First-principles data

the Sc-Ti compound ScTi in P-6m2, No. 187 (3:3 superlattice) was studied in SevenNet-l3i5 (machine-learned potential), where its volume equals 20.5 Å³ per atom.

Within GGA-PBEsol, magnetite (iron(II,III) oxide) (ε_[001] = -1.5%, uniaxial) (remark: doubtful) is found to have a volume of 9.3 Å³ per atom. In experiments on unstrained Fe3O4 (Fd-3m), the volume is 10.53 Å³/atom (8 K, diffraction).

Within PET-OMat-S (machine-learned potential), the Y-Zn-Al compound Y3ZnAl2 in P4/mmm, No. 123 is found to have a volume of 23.2 Å³ per atom.

Within PET-MAD-S 1.6 (machine-learned potential), AlGa3As2Sb2 in P3m1, No. 156 ((11-20) in-plane biaxial strain of -1%) is found to have a volume of 25.5 Å³ per atom.

Within r2SCANh, tetragonal lead titanate in P4mm, No. 99 ((110) in-plane biaxial strain of +3%) is found to have a volume of 13.6 Å³ per atom. When unstrained PbTiO3 (P4mm) is measured, the volume is 12.68 Å³/atom (298 K, diffraction).

Within HSE06+D3(BJ), niobium molybdenum selenide (NbMo3Se8) in P-6m2, No. 187 is found to have a volume of 19.2 Å³ per atom.

Within r2SCAN+rVV10, the Nb-Ta-Mo compound NbTa4Mo in P3m1, No. 156 is found to have a volume of 17.5 Å³ per atom.

chromium copper scandium nitride (CrCu2ScN) in P4/mmm, No. 123 was studied in r²SCAN (remark: doubtful), where its volume equals 13.1 Å³ per atom.

Within PET-OMAD-S (machine-learned potential), tetragonal silicon disulfide in I-42d, No. 122 is found to have a volume of 21.8 Å³ per atom. Experimentally, it has a volume of 21.34 Å³/atom (diffraction).

Within MS0, the Sr-Zr-Au compound SrZrAu2 in P4/mmm, No. 123 is found to have a volume of 23.3 Å³ per atom.

Within r2SCAN+SOC, silver magnesium rhodium hydride (AgMgRhH6) in F-43m, No. 216 is found to have a volume of 8.6 Å³ per atom.

InGaAlN3 in Cm (+1.6% biaxial strain in the (010) plane) was studied in GGA-PBEsol, where its volume equals 12.5 Å³ per atom.

ordered Cd0.5Zn0.5S in P63mc, No. 186 was studied in GGA-PBEsol, where its volume equals 21.9 Å³ per atom.

Within vdW-DF-C09, PdPt in C2/m is found to have a volume of 14.7 Å³ per atom.

cadmium scandium indium oxide (CdScInO4) in Imma, No. 74 was studied in GGA-PBEsol, where its volume equals 13.4 Å³ per atom.

Within GGA-PBEsol, magnesium mercury zinc telluride (MgHg2Zn3Te6) in P3m1, No. 156 is found to have a volume of 31.0 Å³ per atom.

Within PET-OMat-S (machine-learned potential), rocksalt scandium phosphide is found to have a volume of 18.8 Å³ per atom. In experiments on it, the volume is 18.74 Å³/atom (diffraction).

the Zr-Co-Ni-Ga compound Zr3CoNi2Ga3 in P-62m, No. 189 was studied in HSE, where its volume equals 15.4 Å³ per atom.

Within LDA, AlGa2N2As in P3m1, No. 156 is found to have a volume of 13.8 Å³ per atom.

Within r2SCAN+D3(BJ), tungsten vanadium sulfide (WV3S8) in P-6m2, No. 187 is found to have a volume of 17.6 Å³ per atom.

the Mg-Tl-Bi compound MgTlBi in F-43m, No. 216 was studied in WC, where its volume equals 30.1 Å³ per atom.

Within r²SCAN, AlGa2BSb4 in P3m1, No. 156 ((0001) in-plane biaxial strain of +1%) is found to have a volume of 26.7 Å³ per atom.

antiperovskite Mg3NAs in Pm-3m, No. 221 was studied in PET-OMAD-S (machine-learned potential), where its volume equals 14.9 Å³ per atom.

PbSn4GeSi2 in Cm, No. 8 was studied in LDA, where its volume equals 28.1 Å³ per atom.

the La-Ni-Al compound LaNi2Al3 in P6/mmm, No. 191 was studied in LDA, where its volume equals 16.1 Å³ per atom. In experiments on LaNi2Al3 (Cmcm), the volume is 17.06 Å³/atom (diffraction).

Within PET-OMAD-S (machine-learned potential), ordered CdS0.75Te0.25 in Cm, No. 8 is found to have a volume of 26.9 Å³ per atom.

the Ba-Pt-Au compound BaPtAu4 in Cmmm, No. 65 (pressurized to 4 GPa) was studied in HISS, where its volume equals 20.8 Å³ per atom.

Within LDA, SnMg2GeP4 in I-4, No. 82 is found to have a volume of 22.8 Å³ per atom.

Within r²SCAN, silver copper aluminum telluride (AgCuAl2Te4) in I-4, No. 82 ((100) in-plane biaxial strain of +3%) is found to have a volume of 29.7 Å³ per atom.

Be5MgS4Te2 in P3m1 was studied in GGA-PBEsol, where its volume equals 18.1 Å³ per atom.

magnesium mercury oxide (Mg4Hg3O7) in I4/mmm, No. 139 was studied in GGA-PBEsol, where its volume equals 11.9 Å³ per atom.

tin lead oxide (Sn3PbO8) in Pm, No. 6 was studied in r²SCAN, where its volume equals 12.1 Å³ per atom.